rhombohedral KNbO3 in R3m; r2SCAN+D3(BJ)-ATM; V/N: 13 Å3/atom [experiment: KNbO3 (P4mm): volume 12.98 Å³/atom (diffraction)]
AlSbSe in P2<sub>1</sub>/m; DFT (LDA); harmonic mean of the directional hole effective masses: 0.796 m0
Pd3Si4 in C2/m, +2% biaxial strain in the (001) plane, other dimensions held; DFT (PBEsol) (remark: doubtful); energy relative to the unstrained structure: 11.81 meV per atom
FeTiAs in P-62m; DFT (PBEsol); heat of formation: -0.3 eV/atom